HSE06 run on BaCaCoNaN (Imma) finished: average volume per atom = 22 Å³/atom
PBEsol run on Ir2Co3 (I4/mmm) finished: average volume per atom = 12 Å³/atom
PET-MAD-S 1.6 (machine-learned potential) run on rocksalt tantalum(IV) carbide finished: average volume per atom = 11 Å³/atom; vs experiment: volume 11.04 Å³/atom (diffraction)
SevenNet-0 (machine-learned potential) run on Ta5Mo4Ni (P4/mmm) finished: average volume per atom = 17 Å³/atom